At the GGA-PBE level, TaWO5 (space group Pmma) (on the lattice of RuWO5) shows a density of states N(E) averaged over approximately E<sub>F</sub> ± 0.4 eV of 0.262 states/eV per atom.
At the PBE+D3(BJ) level, Bi<sub>2</sub>MnTe<sub>4</sub> (space group R-3m) (-4.5% uniaxial deformation along [11-20]) shows a maximum local spin moment of 4.142 μ_B, a ΔE vs. the undeformed cell of 10.68 meV atom⁻¹ and a σ (uniaxial, tension positive) of -2.515 GPa. When unstrained Bi2MnTe4 (R-3m) is measured, the ordered moment is 4.04 μB (for Mn, 10 K, neutron powder diffraction).
At the DFT-LDA level, TaSi2 (space group Fm-3m) shows a theoretical band gap E<sub>g</sub> of 0.00 eV. In the lab, TaSi2 (P6222) shows a band gap of 0 eV (a metal, no gap).
At the PET-MAD-S 1.6+D3(BJ) (machine-learned potential) level, epsilon-indium(II) selenide shows a lowest optical phonon frequency at Γ (imaginary shown as negative) of 18.42 1/cm.